Within PBEsol, trigonal titanium tantalum aluminum carbide (Ti₃TaAl₂C₂) (#156) (-0.75% (10-10) biaxial strain) is found to have a cell volume per atom of 13.6 Å³/atom.

Within PBEsol, thortveitite-type scandium pyrogermanate is found to have a cell volume per atom of 12.4 Å³/atom.

N-niobium pentoxide (-2.4% (001) biaxial strain) was studied in r2SCAN (remark: doubtful: the cell isn't fully relaxed), where its cell volume per atom equals 13.6 Å³/atom. Experimentally, unstrained Nb2O5 (C2/c) has a volume of 11.91 Å³/atom (diffraction).

Within r2SCAN, cubic Ti-Nb-Co compound TiNbCo₆ (#225) is found to have a cell volume per atom of 11.4 Å³/atom.

Within SevenNet-l3i5 (machine-learned potential), hexagonal platinum silicide (Pt₂Si₃) (#194) (+2% (10-10) biaxial strain) is found to have a cell volume per atom of 16.3 Å³/atom.

Within HSE06+D3, monoclinic C₁₀H₁₀Br₆IN₂P (#12) is found to have a cell volume per atom of 16.6 Å³/atom.

Within r2SCAN, tetragonal calcium hafnium chromium oxide (Ca₃HfCrO₇) (#107) is found to have a cell volume per atom of 12.7 Å³/atom.

C2HgN2Se2 (C2/m) (at 1 GPa) was studied in HSE06+D3, where its cell volume per atom equals 21.1 Å³/atom.

Within SevenNet-0 (machine-learned potential), Sc3VCo4 (R-3m) is found to have a cell volume per atom of 14.4 Å³/atom.

Within r2SCAN, Bi3SbS3 (P21/m) (-1% biaxial strain in the (100) plane) is found to have a cell volume per atom of 31.2 Å³/atom.

orthorhombic ZrTeF₂ (#59) was studied in SevenNet-0 (machine-learned potential), where its cell volume per atom equals 16.3 Å³/atom.

Within SG4, antiperovskite Li₃SeH (+0.5% (111) biaxial strain) is found to have a cell volume per atom of 11.9 Å³/atom.